Calculated properties

| Crystal | Space group | System | Method | Remark | Computed energy band gap [eV] | experiment |
|---|---|---|---|---|---|---|
| Ba-Sr-Zn compound Ba2Sr2Zn | I4/mmm | - | HSE06 hybrid DFT | - | 0.00 | - |
| Ir-Co-Ni-Al compound Ir2Co2NiAl5 | - | (110) film, t_film ≈ 8 Å, surface ∥ parent {101}_tet, Si replacing the outermost Al | DFT-LDA | - | 0.00 | - |
| U-Au-Al compound UAu2Al2 | Cmme | (110) surface, 4.3 Å slab | MS0 | not the ground state | 0.00 | - |
| IrB (iridium monoboride) | P-6m2 | - | HSE06 hybrid DFT | - | 0.00 | - |
| rock-salt strontium monosulfide | Fm-3m | - | HSE06@PBE | - | 3.46 | band gap 4.3 eV (rock salt, indirect) |
| URu2Si2 (uranium ruthenium silicide) | I4/mmm | - | HISS | not the ground state | 0.00 | band gap 0 eV (a metal, no gap) |
| Cu2GeS2Se | Imm2 | - | HSE06 hybrid DFT | doubtful | 0.69 | - |
| Mg2Sc2MnS6 (magnesium scandium manganese sulfide) | - | (110) film, slab thickness of about 10 Å, indexed in the ordered cell, S atoms nearest the surface replaced with Se | HSE06 hybrid DFT | - | 2.27 | - |
| Al2Te3 (dialuminum tritelluride) | I4_1md | - | GW (G0W0 from r2SCAN) | - | 2.87 | Al2Te3 (phase not stated): band gap 2.5 eV |
| Co-Zn compound Co3Zn | R-3m | (11-20) surface, 6.3 Å slab | HSE06 hybrid DFT | - | 0.00 | - |
| (100)-oriented BeTl2SiTe4 surface | I-42m | 8.3 Å slab | HSE06 hybrid DFT | - | 1.04 | - |
| (010)-oriented MgZr3Pt2PdAl2 surface | Amm2 | 6.2 Å slab | DFT-LDA | - | 0.00 | - |
| Y2Ga2ICl7 | P1 | - | HSE06 hybrid DFT | - | 3.28 | - |
| Hf5CN4 | C2/m | - | r2SCAN meta-GGA | - | 0.00 | - |
| CuInTe2 | Pmn21 | (100) surface, 6.6 Å film | HISS+SOC | - | 1.28 | bulk CuInTe2 (chalcopyrite, I-42d): band gap 1.01 eV |
| Hf3NbAl2C2 (hafnium niobium aluminum carbide) | P3m1 | (11-20) surface, 4.8 Å slab | r2SCAN meta-GGA | - | 0.00 | - |
| CsAuF6 (cesium hexafluoroaurate(V)) | R-3m | - | r2SCAN meta-GGA | - | 2.91 | - |
| Ca-Cu-Ga compound Ca2Cu2Ga | C2/c | (010) surface, 11.1 Å slab | HSE06 hybrid DFT | - | 0.00 | - |
| Mg5Zn7Ge6O24 | P1 | - | DD-RSH-CAM+SOC | - | 6.91 | - |
| RuCoGa2 | Fm-3m | (110) surface, 6.2 Å film | HSE12s | - | 0.00 | - |
| Pb2Sn2S3Se | P4mm | - | HISS+SOC | - | 0.25 | - |
| RuPN | Pmn2_1 | - | HSE12 | - | 0.77 | - |
| Ba4LaO5 (barium lanthanum oxide) | I4 | (100) surface, 4.3 Å slab | HSE06 hybrid DFT | - | 0.00 | - |
| Sc6Sn2Si (scandium tin silicide) | P-62m | (10-10) surface, 13.3 Å slab | r2SCAN meta-GGA | - | 0.00 | - |